| Crystal | Space group | measured | Functional | Magnetization M [μB/atom] |
|---|---|---|---|---|
| FeCoNi2 | Pmm2, orthorhombic | - | LDA | 1.36 |
| Ca7CoPt2O12 | C2 | - | r2SCAN | 0.14 |
| Cu4NiF7 | F-43m | - | PBE+U | 0.25 |
| PtNi | Pmmn | Ni0.5Pt0.5 (alloy, Fm-3m): saturation moment per atom 0.22 μB (average moment per atom) | PBE | 0.55 |